Computed values

- TiBH (R-3m): DFT-r2SCAN electrical resistivity at 300 K 8.7 μΩ·cm
- cubic BaTiO$_3$ (Pm-3m): DFT-r2SCAN volume per atom 12.7 Å3/atom [experiment: volume 12.86 Å³/atom (diffraction)]
- TaOI$_2$ (C2/m), temperature: 300: Boltzmann equation in r2SCAN+rVV10 BTE-calculated mean phonon thermal conductivity κ$_{ph}$ at room temperature using the r²SCAN functional 12.41 W/mK
- Pt$_3$SnP (P4mm): DFT-PBEsol formation energy per atom -0.49 eV atom⁻¹
- ThPtGe (F-43m): DFT-r2SCAN formation energy per atom -1.08 eV atom⁻¹
- ordered Ga$_{0.2}$Al$_{0.8}$N (P3m1), temperature: 300: Boltzmann equation in PET-MAD (on a structure that the potential relaxed and DFT didn't) MLIP-BTE ⟨κ$_{lat}$⟩ at room temperature 128.9 W/mK, largest principal value of the lattice thermal conductivity tensor at room temperature (machine learning interatomic potential, phonon BTE) 164.3 W/mK, min. principal κ$_L$ (300 K, BTE, MLIP) 58 W/mK, max/min LTC anisotropy at room temperature (MLIP-BTE) 2.83, isotopically pure mean κ$_L$ at room temperature (MLIP, BTE) 133.0 W/mK, average phonon linewidth-to-frequency ratio at room temperature from the Boltzmann transport equation with a machine-learned interatomic potential 0.2 %
- La2NiGeP (P63/mmc): DFT-PBEsol volume per atom 22.9 Å3/atom
- TiNb$_2$ (C2/m): DFT-r2SCAN logarithmic moment ω$_{log}$ of the Eliashberg spectral function at the r2SCAN level 14.6 meV, defect-free London length λ$_L$ with the r2SCAN functional 65 nm, intrinsic coherence length ξ$_0$ from r²SCAN 14 nm, relative spread of the superconducting gap Δ$_k$ across the Fermi surface in r2SCAN 22 %, λ$_{ep}$⟨(ħω)²⟩ with the r²SCAN functional 328 meV²
- Bi$_2$HfWO$_8$ (C2): DFT-r2SCAN ρ 6.53 g/cm3, energy relative to competing phases 163 meV atom⁻¹, atomization energy per atom 5.64 eV atom⁻¹
- Rb2BiSbTe4 (R-3m): r2SCAN+rVV10 volume per atom 37.5 Å3/atom
- Er$_2$AlSi$_2$ (Immm): DFT-r2SCAN ρ 7.06 g/cm3, energy relative to competing phases -6 meV atom⁻¹, DOS at E$_F$ 0.43 per eV per atom
- NbPtAg (F-43m): DFT-r2SCAN atomization energy per atom 4.91 eV atom⁻¹
- Gd2FeH6 (Fm-3m): DFT-r2SCAN net spin moment 1.78 Bohr magnetons per atom
- AlSiS$_4$ (I-4): time-dependent LDA energy of the dominant peak in the electron energy-loss spectrum from time-dependent DFT 19.3 eV
- CuAlSn$_2$P$_4$ (I-42m): DFT-HSE06 energy relative to competing phases 1 meV atom⁻¹
- Nb$_6$AlTe (Pm-3): DFT-r2SCAN logarithmic moment ω$_{log}$ of the Eliashberg spectral function at the r2SCAN level 18.6 meV, defect-free London length λ$_L$ with the r2SCAN functional 106 nm, intrinsic coherence length ξ$_0$ from r²SCAN 4 nm, relative spread of the superconducting gap Δ$_k$ across the Fermi surface in r2SCAN 33 %, λ$_{ep}$⟨(ħω)²⟩ with the r²SCAN functional 613 meV²
- AgMoO$_2$(AsO$_4$) (P2$_1$2$_1$2$_1$): r2SCAN with independent particles and HSE06's gap ion-clamped dielectric constant within the independent-particle approximation (IPA) 4.35, constringence 13.0, spread of the absorption onset energy E$_{onset}$ between polarisations 0.11 eV, photovoltaic efficiency limit for an absorber thickness of 500 nm 3.9 %, α at λ = 589 nm 0.00 per μm
- MgH$_2$ (R3): DFT-HSE06 computed E$_{gap}$ 5.00 eV
- MgPd$_2$Sn$_2$ (P-3m1): phonons alone in PBEsol, at 300 K electron λ$_{mfp}$(300 K) 18.9 nm
- Sr$_2$NbN$_3$ (C2/c): r2SCAN+rVV10 computed E$_{gap}$ 2.63 eV
- Sr$_3$Cu$_2$As$_2$F$_2$ (R-3m): DFT-r2SCAN ρ 5.22 g/cm3, energy relative to competing phases 36 meV atom⁻¹, atomization energy per atom 4.30 eV atom⁻¹
- Ca$_4$Cu$_3$H$_{12}$ (Im-3m): anisotropic Eliashberg theory in PBEsol T$_c$ obtained by solving the anisotropic Eliashberg equations 0.8 K
- BaGeSiF (P4/nmm): r2SCAN+rVV10, from the optical spectrum ħω_p (Drude) 4.96 eV
- NaCuS (Cmcm): r2SCAN+rVV10 with independent particles and HSE06's gap ion-clamped dielectric constant within the independent-particle approximation (IPA) 5.04, constringence 11.1, spread of the absorption onset energy E$_{onset}$ between polarisations 0.20 eV, photovoltaic efficiency limit for an absorber thickness of 500 nm 1.4 %, α at λ = 589 nm 0.00 per μm
- Y$_2$AsTeS$_2$ (P-4m2): r2SCAN+rVV10 volume per atom 22.2 Å3/atom
- WCrMnAl (F-43m): DFT-PBE formation energy per atom -0.10 eV atom⁻¹
- Ca$_3$GeN$_3$ (R-3): DFT-HSE06 volume per atom 16.1 Å3/atom
- PON (P1): DFT-r2SCAN formation energy per atom -1.27 eV atom⁻¹ [experiment: PON (alloy, I-42d): formation enthalpy -371.7 kJ/mol (298 K, high-temperature solution calorimetry in sodium molybdate melt)]
- CsUVO6 (P21/c): r2SCAN+rVV10 ρ 5.59 g/cm3, energy relative to competing phases -64 meV atom⁻¹, atomization energy per atom 6.17 eV atom⁻¹ [experiment: density 5.51 g/cm³ (margaritasite)]
- LaAsTe$_4$ (P4mm), spin polarisation off: r2SCAN+D4 formation energy per atom -0.73 eV atom⁻¹
- InGa2BO6 (Pnma): DFT-r2SCAN (remark: or more) highest hole effective mass in any crystal direction 50 m_0
- ZrNiSi$_3$ (Cmmm): DFT-r2SCAN line resistivity at 8 nm linewidth and 300 K (square cross-section, r2SCAN) 54.1 μΩ·cm